Fe substituting for Ni in breithauptite (NiSb) in P63/mmc (25% Fe) was studied in DFT-PBEsol, where its density of states within about 0.4 eV of the Fermi level equals 0.646 states/eV per atom.

Within DFT-PBEsol, a Cu substitutional on Ni in NiCo2S4 in I41/amd, #141 (1-in-4 replacement) is found to have a density of states within about 0.4 eV of the Fermi level of 0.507 states/eV per atom.

Mg3CdCu8 in P-4m2 was studied in LAK, where its density of states within about 0.4 eV of the Fermi level equals 0.368 states/eV per atom.

Re4S3Se2Te3 in Cm, #8 was studied in rev-vdW-DF2, where its density of states within about 0.4 eV of the Fermi level equals 0.324 states/eV per atom.

Within DFT-PBEsol, fcc In is found to have a density of states within about 0.4 eV of the Fermi level of 0.471 states/eV per atom.

TiPtSe4 in P-3m1, #164 was studied in PBE+D3(BJ), where its density of states within about 0.4 eV of the Fermi level equals 0.310 states/eV per atom.

Within DFT-r2SCAN, a neutral Sr vacancy in SrAg2 in Imma (24-atom cell) (remark: doubtful: the average over energy may be far from the value at the Fermi level itself, and can even change the other way) is found to have a density of states within about 0.4 eV of the Fermi level of 0.323 states/eV per atom.

Within DFT-r2SCAN, Pd5CdAs in P4/mmm, #123 is found to have a density of states within about 0.4 eV of the Fermi level of 0.335 states/eV per atom.

Within DFT (LDA), TiNiCu in I4mm, #107 is found to have a density of states within about 0.4 eV of the Fermi level of 0.503 states/eV per atom.

Ni3S4 in Fd-3m was studied in DFT (LDA), where its density of states within about 0.4 eV of the Fermi level equals 0.617 states/eV per atom.

Within PBE+D4, a neutral Sb antisite on the Al site in In3AlN3Sb in Pmm2, #25 (32 atoms/cell) is found to have a density of states within about 0.4 eV of the Fermi level of 0.144 states/eV per atom.

Ni substituting for Co in B2 CoAl in Pm-3m (6.25% Ni) was studied in PW91 (remark: doubtful), where its density of states within about 0.4 eV of the Fermi level equals 0.469 states/eV per atom.

WFeCo2P2 in Pmn21, #31 was studied in DFT-PBE, where its density of states within about 0.4 eV of the Fermi level equals 0.723 states/eV per atom, its spin polarisation near the Fermi level equals -9.29 % and its largest spin moment on one atom equals 1.947 μB.

PtPdSe4 in P2/m, #10 was studied in PBE+D3(BJ), where its density of states within about 0.4 eV of the Fermi level equals 0.351 states/eV per atom.

NiCu in Pm-3m was studied in DFT-PBEsol, where its density of states within about 0.4 eV of the Fermi level equals 0.993 states/eV per atom, its spin polarisation near the Fermi level equals -26.92 % and its largest spin moment on one atom equals 0.184 μB.

Zr4CN3 in Pm-3m, #221 was studied in DFT-r2SCAN (remark: doubtful), where its density of states within about 0.4 eV of the Fermi level equals 0.278 states/eV per atom.

Within SCAN, In5AlN4AsP in Cm, #8 is found to have a density of states within about 0.4 eV of the Fermi level of 0.062 states/eV per atom.

A neutral vanadium vacancy defect in karelianite (V2O3) (40 atoms/cell) was studied in DFT-PBE, where its density of states within about 0.4 eV of the Fermi level equals 0.543 states/eV per atom, its spin polarisation near the Fermi level equals 33.34 %, its net spin moment of the cell equals 15.43 μB and its largest spin moment on one atom equals 1.384 μB.

MnB2 in P6/mmm, #191 was studied in DFT-PBEsol, where its density of states within about 0.4 eV of the Fermi level equals 0.268 states/eV per atom and its largest spin moment on one atom equals 2.169 μB. In the lab, MnB2 (P6/mmm) shows an ordered moment of 2.6 μB (powder, for Mn, neutron diffraction).

A neutral Ni antisite on the Ag site in RuNi2AgAl4 in P4/mmm, #123 (32 atoms/cell) was studied in optB88-vdW, where its density of states within about 0.4 eV of the Fermi level equals 0.443 states/eV per atom.

Within DFT-r2SCAN, a neutral O vacancy defect in rock-salt EuO (32 atoms/cell) (remark: doubtful) is found to have a density of states within about 0.4 eV of the Fermi level of 0.661 states/eV per atom and a spin polarisation near the Fermi level of 74.83 %.

Within DFT-PBE, Heusler VMn2Al in Fm-3m (remark: doubtful) is found to have a density of states within about 0.4 eV of the Fermi level of 0.681 states/eV per atom, a spin polarisation near the Fermi level of -81.80 % and a largest spin moment on one atom of 1.408 μB. Experiment gives it an ordered moment of 1.5 μB (for Mn, give or take 0.3, by neutron diffraction).

Within DFT-PBE, a neutral Ta vacancy defect (next to 8 W) in Ta2W in P4/mmm, #123 (24 atoms/cell) is found to have a density of states within about 0.4 eV of the Fermi level of 1.045 states/eV per atom.

Within DFT (LDA), a Ru substitutional on Ti in Hf3ZrTi2N6 in P-1, #2 (1-in-4 replacement) is found to have a density of states within about 0.4 eV of the Fermi level of 0.377 states/eV per atom.